First-principles data

1. CuNi3CaB [P6/mmm, no. 191]: SevenNet-0 (machine-learned potential) enthalpy of formation -0.34 eV per atom
2. Al5Ti4Cu [P4/mmm, no. 123]: TASK density of states N(E) averaged over approximately E_F ± 0.2 eV 0.590 states/eV per atom
3. BaNa4As2 [R-3m, no. 166]: r²SCAN hole eff. mass (directional harmonic avg.) 0.696 m_0
4. Co2SrBaO6 [P4/mmm, no. 123], started as P4/m: revTPSS total magnetic moment per atom 0.54 μB/atom
5. MoSbF6 [P-3]: r2SCANh (remark: not the ground state; doubtful: the cells may be in different spin or electronic states, so their differences needn't come from the stated change) calculated E_gap 2.61 eV
6. Zr3C2N [Immm, no. 71]: GGA-PBEsol density of states N(E) averaged over approximately E_F ± 0.2 eV 0.210 states/eV per atom
7. Cs2SiF6 [Fm-3m]: GGA-PBEsol (remark: without LO-TO splitting) ω_max(Γ) 710 cm-1; vs expt.: highest zone-centre phonon 723 cm⁻¹ (powder, infrared absorption in Nujol mull)
8. B-tantalum pentoxide [C2/c, no. 15], -4.5% uniaxial strain along [100]: LAK effective mass of electrons 1.38 m_0
9. W2Mo2SeTe7 [P3m1], +1% uniaxial strain along [1-100]: HSE effective mass of electrons 0.63 m_0
10. AgRh7 [Fm-3m, no. 225], +1.2% biaxial strain in the (001) plane: GFN1-xTB (tight binding) strain energy per atom 3.313 meV atom⁻¹, half-trace of the in-plane stress tensor (compression negative) 2.552 GPa
11. SnTiZrS6 [R3, no. 146]: rev-vdW-DF2 V/N 21.6 Å³/atom
12. Nb2MoWSe8 [Pm], +2% biaxial strain in the (001) plane: MVS calculated E_gap 0.00 eV